First-principles data

intermetallic MoCoNiCu (I4̄m2) by DFT (PBE) → average volume per atom 12.1 Å3/atom
MgZn2O3 (P31m) by MACE-MPA-0 (machine-learned potential) → average volume per atom 12.3 Å3/atom
GaAsP₂ (Cm) by PET-OMat-S+D3(BJ) (machine-learned potential) → average volume per atom 19.0 Å3/atom
tantalum vanadium hydride TaVH (Cm) by DFT (PBEsol) → average volume per atom 11.0 Å3/atom
gallium telluride GaTe (R3m) by PBE+D3(BJ) → average volume per atom 29.8 Å3/atom [measured: GaTe (C2/m): volume = 29.94 Å³/atom (diffraction)]
ZrTiP₂Cl₂ (Pm) by rVV10 → average volume per atom 22.6 Å3/atom
ZnSiN₂ (R3̄m) by MACE-MPA-0 (machine-learned potential) → average volume per atom 8.9 Å3/atom
ordered Hf₀.₅Ti₀.₅O₂ (I4₁md) by CHGNet 0.3.0 (machine-learned potential) → average volume per atom 11.7 Å3/atom
intermetallic Ag₆InSn (P4/mmm) by DFT (LDA) → average volume per atom 17.5 Å3/atom
Ga₂Al₂As₃Sb (R3m) by PET-MAD-S 1.6 (machine-learned potential) → average volume per atom 24.3 Å3/atom
Ga₄Al₂SbPAs₄ (C2) by MACE-MPA-0 (machine-learned potential) → average volume per atom 24.0 Å3/atom
manganese aluminum arsenide Mn₂AlAs (P2₁) by DFT (PBE) → average volume per atom 13.4 Å3/atom
β-AgMgSb (P4/nmm) by DFT (PBE) → average volume per atom 22.8 Å3/atom [measured: AgMgSb (I-4c2): volume = 22.27 Å³/atom (diffraction)]
strontium aluminum tin hydride SrAlSnH (P3m1) by PET-OMat-S (machine-learned potential) → average volume per atom 22.6 Å3/atom
BeZn₃S₃Se (R3m) by PET-MAD-S 1.6 (machine-learned potential) → average volume per atom 19.0 Å3/atom
ordered ZnSe₀.₅S₀.₅ (P4̄m2) by DFT (PBEsol) → average volume per atom 20.8 Å3/atom
zirconium ruthenium vanadium silicide Zr₃Ru₃VSi₂ (P6̄2m) by DFT (PBE) → average volume per atom 16.3 Å3/atom
orthorhombic tridymite (SiO₂) (C222₁) by Vashishta (force field) → average volume per atom 14.4 Å3/atom [measured: volume = 15.08 Å³/atom (diffraction)]
HfSnGe₃SiN₈ (Pm) by PET-MAD-S 1.6 (machine-learned potential) → average volume per atom 13.3 Å3/atom
ordered GaAs₀.₂₅P₀.₇₅ (P4̄3m) by PBE+D3(BJ) → average volume per atom 21.2 Å3/atom
strontium bismuth oxide SrBi₂O₆ (P3̄1m) by DFT (r2SCAN) → average volume per atom 16.0 Å3/atom [measured: volume = 15.77 Å³/atom (diffraction)]
Zn₃CdGe₂Si₂O₁₂ (P1) by DFT (PBEsol) → average volume per atom 9.1 Å3/atom
ordered ZnTe₀.₅Se₀.₅ (Cm) by Stillinger-Weber (force field) → average volume per atom 25.6 Å3/atom
ordered Sn₀.₅Ge₀.₅O₂ (I4₁md) by DFT (PBEsol) → average volume per atom 10.8 Å3/atom